DFT results

Compound, Symmetry, Case, Theory, ΔH_f [eV atom⁻¹], experiment
orthorhombic K4WZnP4, I222, -, DFT-PBE, -0.43, -
orthorhombic CsMg4Bi3, Cmcm, -, r2SCAN+rVV10, -0.47, -
monoclinic TaW2Mo3P2, C2, no spin, DFT-r2SCAN, -0.38, -
Li2MnOS, Pmma, -, DFT-r2SCAN, -1.66, -
orthorhombic FeSO4, Cmcm, -, DFT-PBEsol, -1.27, "formation enthalpy = -932 kJ/mol (powder, 298.15 K, enthalpy of solution)"
orthorhombic Cs5Rb3Eu4Cl16, Pmc2_1, -, r2SCAN+rVV10, -2.50, -
GdAuPb, F-43m, -, DFT-r2SCAN, -0.79, -
beta-Cr2N, -, no spin, DFT-r2SCAN, -0.25, Cr2N (P-31m): formation enthalpy = -125.52 kJ/mol (298 K)
Cu3Mn3O8, Imm2, -, r2SCAN+U, -1.44, -
tetragonal PbBiU4N4, P4/mmm, -, r2SCAN+rVV10, -1.35, -
tetragonal KMn2Zn2As3, P-4m2, -, DFT-r2SCAN, -0.48, -
tetragonal AgV2O2F5, I4/mmm, -, r2SCAN+rVV10, -2.62, -
trigonal LaMnAsO6, P312, -, DFT-r2SCAN, -2.38, -
TlCuZnS2, I-4m2, -, DFT-r2SCAN, -0.54, -
monoclinic BaGdF5, C2/c, -, DFT-PBE, -4.00, -
tetragonal Ba3NiO5, I4/mcm, -, r2SCAN+rVV10, -2.31, -